With DFT-HSE06, we obtain for Y-CsI3Sn a calculated smallest valence-to-conduction band separation at the same k-point of 2.78 eV.

Calculations on low-BaO5Si2 with DFT-PBE (remark: of the electrons alone, at long wavelengths) yield a n of 1.65 and a Δn of 0.0303. In the lab, BaO5Si2 (Pnma) shows a refractive index of 1.617 (sanbornite (β, orthorhombic), at 589 nm, single value for biaxial crystal).

With HSE06+D3, we obtain for α-Sn a shear modulus (isotropic average) of 28.6 GPa, a polycrystalline elastic modulus E of 71.9 GPa, a polycrystalline Poisson's ratio ν of 0.256, a C11 of 75.5 GPa, a C12 of 35.8 GPa and a C13 of 35.8 GPa. When it is measured, the C11 is 69 GPa (gray tin, 300 K) and the C12 is 29.3 GPa (gray tin, 300 K). When Sn (I41/amd) is measured, the shear modulus is 21 GPa and the Poisson's ratio is 0.36. When Sn (tetragonal, I41/amd) is measured, the Young's modulus is 54.3 GPa (polycrystal).

With DFT-HSE06, we obtain for scheelite-type CaO4W a shear modulus (isotropic average) of 35.7 GPa, a polycrystalline elastic modulus E of 92.8 GPa, a polycrystalline Poisson's ratio ν of 0.300, a C11 of 141 GPa, a C12 of 57.1 GPa and a C13 of 44.9 GPa. When CaO4W (I41/a) is measured, the shear modulus is 37.18 GPa (tetragonal, 295 K, Hill average of measured adiabatic single-crystal elastic constants), the Young's modulus is 96 GPa, the Poisson's ratio is 0.29, the C11 is 143 GPa (single crystal, 293 K), the C12 is 55.4 GPa (single crystal, 293 K) and the C13 is 50.4 GPa (single crystal, 293 K).

Calculations on LiSrAl3N4 [P-1] with LAK yield a mean atomic volume of 11.6 Å^3/atom.

Calculations on rocksalt SbY [Fm-3m] with vdW-DF-cx yield an a-axis lattice constant of 6.134 angstrom. Experimentally, SbY (Fm-3m) has a = 6.163 Å (rock salt, powder XRD refinement).

With r2SCAN+U, we obtain for olivine LiNiO4P (remark: in its own antiferromagnetic order) a magnetization M of 0.00 μB/atom.

Calculations on cubic F3MnRb with r2SCAN+U yield a heat of formation of -3.04 eV/atom.

Calculations on Cl2Hg [Pnma] with r2SCAN0 yield a calculated bandgap of 5.28 eV. In the lab, Cl2Hg (Pnma) shows a band gap of 4.4 eV.

With r2SCAN0, we obtain for monoclinic O3Sm2 (remark: 4f levels left out) a calculated smallest valence-to-conduction band separation at the same k-point of 6.50 eV. Experimentally, O3Sm2 (B-form, C2/m) has an optical gap of 5.04 eV (film, 298 K, UV absorption edge).

With r2SCANh, we obtain for Bi4Ge3O12 [I-43d] a shear modulus (isotropic average) of 46.4 GPa, a polycrystalline elastic modulus E of 110 GPa, a polycrystalline Poisson's ratio ν of 0.184, a C11 of 122 GPa, a C12 of 25.9 GPa and a C13 of 25.9 GPa. In experiments on Bi4Ge3O12 (I-43d), the C11 is 115.8 GPa (single crystal, 298 K) and the C12 is 27 GPa (single crystal, 298 K).

Calculations on rock-salt PbSe [Fm-3m] with HSE06+D3 yield a shear modulus (isotropic average) of 33.3 GPa, a polycrystalline elastic modulus E of 83.7 GPa, a polycrystalline Poisson's ratio ν of 0.258, a C11 of 154 GPa, a C12 of 9.3 GPa and a C13 of 9.3 GPa. Experimentally, PbSe (Fm-3m) has a shear modulus of 25.3 GPa (300 K, ultrasonic pulse-echo), a Young's modulus of 65.2 GPa (rock salt, ultrasonic sound velocity), a Poisson's ratio of 0.29 (300 K, ultrasonic pulse-echo), a C11 of 123.7 GPa (rock salt, 298 K) and a C12 of 19 GPa (300 K).

Calculations on S4TaTl3 [I-43m] with r2SCAN+rVV10, corrected for spin-orbit coupling yield a calculated bandgap of 2.25 eV. Measurements on it find a band gap of 2.7 eV (optical absorption edge).

Calculations on o-BH4Li with r2SCANh yield a calculated bandgap of 8.34 eV.

Calculations on AsSe2Tl [P21/c] with r2SCAN, corrected for spin-orbit coupling yield a heat of formation of -0.26 eV/atom.

Calculations on Th3P4-type La3S4 with vdW-DF2 yield a mean atomic volume of 26.1 Å^3/atom. Measurements on it find a volume of 23.76 Å³/atom (diffraction).

Calculations on α-IrLi2O3 with revPBE+D3 yield a mean atomic volume of 8.8 Å^3/atom.

With PBE+D3, we obtain for Al2MnO4 spinel [Fd-3m] (remark: D3 may have made this false; in its own antiferromagnetic order) a magnetization M of 0.00 μB/atom.

With rVV10, we obtain for C54-Si2Ti a B0 of 136 GPa. In experiments on Si2Ti (Fddd), the bulk modulus is 148.9 GPa (single crystal, Hill average of Nakamura's measured elastic constants).

Calculations on BN [F-43m] (on the r2SCAN structure) with r2SCAN with independent particles and G0W0's gap, at 589 nm yield a n of 2.01 and a Δn of 0.000. Experiment gives it a refractive index of 2.117 (zincblende, visible range). Experiment gives BN (hexagonal layered (hBN), P63/mmc) a size of the birefringence of 0.9 (single crystal, at 250 nm, optically negative, imaging spectroscopic ellipsometry).

Calculations on rock-salt BaS [Fm-3m] (on the r2SCAN+rVV10 structure) with HSE06 with spin-orbit coupling yield a calculated smallest valence-to-conduction band separation at the same k-point of 3.16 eV. Measurements on it find a smallest direct gap of 3.94 eV (NaCl structure, 2 K, at X).

Calculations on Heusler NbNi2Sn with BLYP yield a mean atomic volume of 15.6 Å^3/atom. Experiment gives NbNi2Sn (Fm-3m) a volume of 14.74 Å³/atom (diffraction).

With RPA, we obtain for α-AsMn (single point on the r2SCAN geometry) a cohesive energy of 3.02 eV/atom.

Calculations on Ba2O7Si2Zn [C2/c] with PBE+D3 yield an a-axis lattice constant of 8.460 angstrom, a lattice constant b of 10.731 angstrom, a lattice parameter c of 8.475 angstrom and a lattice parameter β of 111.26 degrees.

Calculations on Bi2O2Se [I4/mmm] with DFT (LDA) yield an optical permittivity ε_opt of 12.9. Experimentally, Bi2O2Se (I4/mmm) has an electronic permittivity of 13.3 (single crystal, in the basal plane, infrared reflectivity fit).

With rev-vdW-DF2, we obtain for vacancy-ordered double perovskite Cs2I6Sn a calculated bandgap of 0.00 eV.

With r2SCANh, we obtain for defect chalcopyrite Ga2Se4Zn (single point on the r2SCAN geometry) a calculated bandgap of 2.60 eV. As measured, it has a band gap of 2.2 eV (defect chalcopyrite, 298 K, approximate).

Calculations on B3 AlSb with optB88-vdW yield a shear modulus (isotropic average) of 29.5 GPa, a polycrystalline elastic modulus E of 73.9 GPa, a polycrystalline Poisson's ratio ν of 0.252, a C11 of 77.0 GPa, a C12 of 36.1 GPa and a C13 of 36.1 GPa. Experiment gives it a shear modulus of 31.1 GPa (zincblende, isotropic polycrystal average), a Young's modulus of 83 GPa (polycrystal, 298 K), a Poisson's ratio of 0.268 (isotropic average of measured elastic constants), a C11 of 89.39 GPa (sphalerite, 300 K, ultrasonic wave propagation) and a C12 of 44.25 GPa (zincblende, 300 K).

Calculations on LiMgO4V [Cmcm] with DFT-PBEsol yield a low-frequency dielectric constant of 9.4. When it is measured, the static permittivity is 9.1 (microwave dielectric measurement).

Calculations on GeMnP2 chalcopyrite with DFT-r2SCAN yield an a-axis lattice constant of 5.578 angstrom and a lattice parameter c of 10.585 angstrom.

Calculations on Li2B4O7 [I41cd] with rVV10 yield a B0 of 41 GPa.

Calculations on KO10V4 [Cmcm] with PBE0 yield a spin moment per V atom of 0.32 μ_B.